{"formula": "(010)-oriented YIn2N3 surface", "sg": "Immm, #71", "case": "9.7 Å thick", "xc": "HSEsol", "theoretical Eg [eV]": 1.18}
{"formula": "Ga3V3N8", "sg": "P-6, #174", "case": "substitutional C impurity at the N site (next to 3 V), 1 out of 16", "xc": "PBE", "remark": "doubtful: it includes the strain energy of another functional's geometry", "ΔE_sub [eV]": 3.26}
{"formula": "FeCo3B2", "sg": "Fmm2, #42", "xc": "r2SCAN", "density of states within about 0.2 eV of the Fermi energy [states/eV per atom]": 0.402, "spin polarization P close to the Fermi level [%]": -48.32, "largest local magnetic moment (spin contribution) [μ_B]": 2.641}
{"formula": "rhombohedral CrCl3", "xc": "vdW-DF-cx", "average volume per atom [A^3/atom]": 21.6, "observed": "CrCl3 (P3212): volume 22.60 Å³/atom (diffraction)"}
{"formula": "perovskite Ti3AlC", "case": "substitutional La impurity at the Ti site, 1 out of 24", "xc": "r2SCAN", "density of states within about 0.4 eV of the Fermi energy [states/eV per atom]": 0.614}
{"formula": "Al2SeS", "sg": "P3m1, #156", "case": "ultrathin sheet, N = 4 layers", "xc": "r2SCAN+D3(BJ)", "remark": "doubtful", "ionization potential [eV]": 5.87}
{"formula": "Bi4Sb2Te9", "sg": "C2/m, #12", "case": "ultrathin sheet, 1-layer", "xc": "LDA", "ionization potential [eV]": 5.38}
{"formula": "CoNi3Si8", "sg": "Pmmm, #47", "case": "neutral Co self-interstitial, calculated in a cell of 24 atoms", "xc": "LAK", "density of states within about 0.4 eV of the Fermi energy [states/eV per atom]": 0.154}